Calculated properties

Task: estimate the r2SCAN+rVV10 result for the (031) facet of orthorhombic thallous perrhenate (TlReO4) (Pbcn, #60) (remark: perhaps lowered by a distortion).
Answer: surface energy σ 0.27 J/m²

Q: What does PBEsol give for monoclinic NiCu47Ge6 (Pm, #6)?
A: The E_form is 0.00 eV/atom.

Task: estimate the RPBE result for the (100) surface of Li6Rh4Pd4Pt4Ge3Si3 (C2/m).
Answer: O adsorption energy (RPBE) 0.05 eV, *CO adsorption energy ΔE from RPBE -0.97 eV and difference in adsorption energy (O minus CO) calculated with the RPBE functional 1.03 eV

Task: estimate the HSE06 result for monoclinic KTaMoO6 (Cc, #9).
Answer: theoretical band gap Eg 4.12 eV

As measured, Al2O3 (phase not stated) has a mean surface energy of 0.9 J/m².
Task: estimate the r²SCAN result for Rh2O3(II)-type aluminum(III) oxide(210).
Answer: surface energy σ 1.75 J/m²

Task: estimate the r²SCAN result for Bi2Sc3Zr3N4 (Pnnm).
Answer: volume 15.7 A^3/atom

Task: estimate the r²SCAN result for Pt2SbTe3 (C2/m).
Answer: ρ 9.79 g/cm³, decomposition energy ΔEd (compound minus competing phases) 24 meV/atom, cohesion energy 3.88 eV/atom and total density of states (TDOS) at EF 0.28 per eV per atom

Experiment gives La2Zr2O7 (Fd-3m) a volume of 14.26 Å³/atom (diffraction).
Task: estimate the HSE06 result for cubic lanthanum zirconium oxide (La2Zr2O7) (Fd-3m, #227).
Answer: volume 14.2 A^3/atom

Q: What does r²SCAN give for orthorhombic B3AsP2 (Cmc21, #36)?
A: The shear modulus μ is 162 GPa and the Young's modulus E is 363 GPa.

Q: What does r2SCAN+rVV10 give for the H interstitial in chalcopyrite copper indium ditelluride?
A: The change in total magnetic moment of the cell on adding one H atom is 0.00 μ_B.

Task: estimate the r2SCAN+U+rVV10 result for monoclinic FeReO5(100) (C2/c, #15).
Answer: surface energy σ 0.23 J/m²

Q: What does r²SCAN give for cubic Ba2Sr2As3(100) (I213, #199)?
A: The work function φ is 2.28 eV.

Task: estimate the HSE06 result for trigonal Na2Li7Sb3 (P-3m1, #164).
Answer: theoretical band gap Eg 1.21 eV

Task: estimate the r²SCAN result for rhombohedral CaNi5In (R-3m, #166).
Answer: formation energy E_f of the most favorable swap defect between two different elements 1.34 eV

Q: What does r²SCAN give for RuPt (R-3m)?
A: The B0 is 292 GPa.

Q: What does r²SCAN give for trigonal Ca6HgSn2Te9 (P-31m, #162)?
A: The B0 is 41 GPa.

Q: What does r2SCAN+rVV10 give for Cs2ScHfO3N (P21/m)?
A: The shear modulus μ is 30 GPa and the Young's modulus E is 78 GPa.

Task: estimate the r²SCAN result for monoclinic Cd30SnSe21S11(111) (Cm, #8) (remark: may be polar).
Answer: surface energy σ 0.40 J/m²

Q: What does r²SCAN give for triclinic Lu3TaO7 (P1, #1)?
A: The ρ is 9.91 g/cm³, the decomposition energy ΔEd (compound minus competing phases) is 13 meV/atom and the cohesion energy is 7.38 eV/atom.

Task: estimate the r2SCAN+rVV10 result for triclinic GdIn17As6Se36 (P1, #1).
Answer: B0 29 GPa

Q: What does r2SCAN+rVV10 give for trigonal Ag3InF6 (P-31c, #163)?
A: The electron effective mass for density of states calculations is 0.45 m0, the DOS effective mass md* for holes is 20.53 m0, the smallest vertical gap to the next band up among states near the conduction band edge is 1.78 eV, the minimum directional electron effective mass is 0.42 m0, the electron effective mass in the heaviest direction is 0.54 m0 and the energy separation between the CBM and the opposite-spin conduction band edge is 0.00 eV.

Task: estimate the r2SCAN+rVV10 result for orthorhombic LaTeCl (Pnma, #62).
Answer: E_form -2.37 eV/atom

Q: What does r2SCAN0 give for Sr16LaZr7O32 (P-1)?
A: The ρ is 5.12 g/cm³.

Q: What does r²SCAN give for CdAl4As4Te (I-4)?
A: The r2SCAN-calculated ε_inf is 8.54.

Task: estimate the PBEsol result for hexagonal Zr2Ni3Ga (P63/mmc, #194).
Answer: theoretical band gap Eg 0.00 eV

Q: What does r²SCAN give for a neutral O vacancy in Pb5Hf4ZrO15 (R3m)?
A: The vacancy-induced change in total magnetic moment is 0.00 μ_B.

Task: estimate the r²SCAN result for monoclinic Mn6Ge (C2/m, #12).
Answer: shear modulus μ 52 GPa and Young's modulus E 124 GPa

Q: What does r²SCAN give for Sc2HfO5 (Cmcm) (remark: without LO-TO splitting)?
A: The maximum zone-center phonon frequency (no LO-TO splitting) is 748 cm^-1.

Task: estimate the r²SCAN result for hexagonal CaTa2O4(0001) (P-6m2, #187) (remark: may be polar).
Answer: surface energy σ 1.92 J/m²

Task: estimate the r²SCAN result for rhombohedral Sr4Zr3N5 (R-3m, #166).
Answer: E_form -1.25 eV/atom

Task: estimate the r²SCAN result for rhombohedral Al8B4C3 (R-3c, #167).
Answer: E_form -0.09 eV/atom

Q: What does HSE06 give for trigonal Cd2ZnTeSe2 (P3m1, #156)?
A: The theoretical smallest direct gap is 1.51 eV and the theoretical SOC-corrected band gap is 1.24 eV.